Computed values

ordered Cd0.375Hg0.625O in P1, 8 GPa by PET-OMat-S+D3(BJ) (machine-learned potential) -> average volume per atom 13.8 Å³/atom
Ni3AuIn2 in P6/mmm, -0.8% biaxial strain in the (0001) plane by PET-OMat-S (machine-learned potential) -> average volume per atom 17.0 Å³/atom
KMg2BO3F2 in R32 by PBEsol -> average volume per atom 16.5 Å³/atom
Ru2Co3Ni in Pm, at 4.5 GPa by PET-OMat-S (machine-learned potential) -> average volume per atom 11.6 Å³/atom
Mo12As3P in Fm-3 by PET-MAD-S 1.6 (machine-learned potential) -> average volume per atom 14.8 Å³/atom
Ti4N3 in I4/mmm by rev-vdW-DF2 -> average volume per atom 10.7 Å³/atom
WSe2 in P-6m2 by r2SCAN+rVV10 -> average volume per atom 21.3 Å³/atom; vs observed: WSe2 (P63/mmc): volume 20.15 Å³/atom (diffraction)
Sn3SeTe2 in C2/c by PET-OMAD-S (machine-learned potential) -> average volume per atom 29.4 Å³/atom
IrInF6 in R-3m by PBEsol (remark: doubtful) -> average volume per atom 19.6 Å³/atom
B2PAs in P3m1, (0001) in-plane biaxial strain of -1.2% by PBEsol -> average volume per atom 12.3 Å³/atom
TiMo3 in Fm-3m, 5 GPa by LDA -> average volume per atom 14.6 Å³/atom
Ti10Zn8GaGe in I4/mmm by SG4 -> average volume per atom 14.9 Å³/atom